[DFT (PBEsol)] YAl in Cmcm: cell volume per atom = 23.8 Å^3/atom
[DFT (PBEsol)] Cu4Ge4Y3 in Immm, no. 71: cell volume per atom = 17.1 Å^3/atom
[DFT (PBEsol)] FeInNbRu in F-43m, no. 216, biaxially strained by -1.5% in the (001) plane: cell volume per atom = 14.6 Å^3/atom
[DFT (PBEsol)] Li2O6SiW in R3, no. 146: cell volume per atom = 9.7 Å^3/atom
[DFT (PBEsol)] Cu3AsSeS3 in Cm: cell volume per atom = 18.7 Å^3/atom
[DFT (PBEsol)] A15 SnV3 in Pm-3n, no. 223: cell volume per atom = 14.7 Å^3/atom; vs observed: volume 15.35 Å³/atom (diffraction)
[DFT (PBEsol)] Ge6Se5Te in C2/m, at 1 GPa: cell volume per atom = 21.8 Å^3/atom
[r2SCAN+D3(BJ)] C10H10Br4 in P2_1/c, no. 14, 4 GPa: cell volume per atom = 10.5 Å^3/atom; vs observed: C10H10Br4 (P21/c) at ambient pressure: volume 12.87 Å³/atom (298 K, diffraction)
[MACE-MPA-0 (machine-learned potential)] strontium zirconium selenide in Pnma, no. 62: cell volume per atom = 26.6 Å^3/atom
[HSE06 hybrid DFT] Cd3ZnSSe3 in P3m1, +0.75% uniaxial strain along [1-100]: cell volume per atom = 26.7 Å^3/atom
[r2SCAN meta-GGA] CGaW2 in R3m, no. 160: cell volume per atom = 13.1 Å^3/atom
[PET-OMat-S (machine-learned potential)] Ge3Ta5Ti in R3, no. 146, biaxially strained by -0.8% in the (0001) plane: cell volume per atom = 18.0 Å^3/atom
[PET-OMat-S (machine-learned potential)] Al5Rh in P-3m1, no. 164: cell volume per atom = 15.8 Å^3/atom
[r2SCAN meta-GGA] Ag2CuGa3Y3 in P-62m, no. 189: cell volume per atom = 20.2 Å^3/atom
[r2SCAN meta-GGA] Fe5Pd3Pt2 in P2/m, no. 10: cell volume per atom = 13.8 Å^3/atom
[HSE12s] Al2Ga2NSb3 in Cm, no. 8: cell volume per atom = 23.0 Å^3/atom